Computed values

We ran AM05 on a neutral interstitial Li atom in CuAl2-type chromium diantimonide in I4/mcm (supercell of 24 atoms) and found that its N(E) within ~0.4 eV of EF is 0.635 states/eV per atom, its spin polarization near the Fermi level is 20.64 %, its total spin magnetic moment of the cell is 15.31 μ_B and its maximum local spin moment is 2.700 μ_B.
When Al3PAs2 (100) in I-4m2 (7.9-Å-thick slab) is calculated with LDA, the mean nearest-neighbour distance is 2.377 Å, the slab thickness d between the centres of the outermost atoms is 6.441 Å and the closest atom–atom distance is 2.325 Å.
When ilmenite (FeTiO3) is calculated with PBE, the volume per atom is 10.5 A^3/atom. As measured, it has a volume of 10.53 Å³/atom (diffraction).
When hexagonal cadmium(II) telluride (10-10) (16.2-Å-thick slab) is calculated with PBE, the E_surf is 0.18 J m⁻².
We ran HSE06 on the (11-20) surface of SnSi3 in R3m (10.2 Å film, hydrogen-capped) and found that its electron affinity χ is 3.35 eV.
We ran rev-vdW-DF2 on Al at the Ge position in Ge2Ti2Te5 in P-3m1 (25% Al substitution) (remark: doubtful) and found that its N(E) within ~0.4 eV of EF is 0.702 states/eV per atom.
We ran optB88-vdW on an atomically thin sheet of Sn2Ge2Se3Te in Pm (layer number N = 1) (remark: doubtful: it includes the strain energy of another functional's geometry) and found that its ΔEf is -0.27 eV/atom.
When Zr3HfSi4C8 in Cm is calculated with PBEsol, the density ρ is 5.416 g/cm³, the mean nearest-neighbour distance is 1.955 Å, the unit-cell parameter a is 21.68 Å, the lattice parameter b is 3.295 Å, the cell parameter along the c axis is 5.802 Å and the lattice angle β of the conventional cell is 102.1 °.